Experiment gives unstrained PdTiGe (P-62m) a volume of 15.52 Å³/atom (293 K, diffraction). SevenNet-0 (machine-learned potential) predicts that PdTiGe (P-62m, #189) (+1.2% (0001) biaxial strain) has a cell volume per atom of 16.0 Å³ per atom.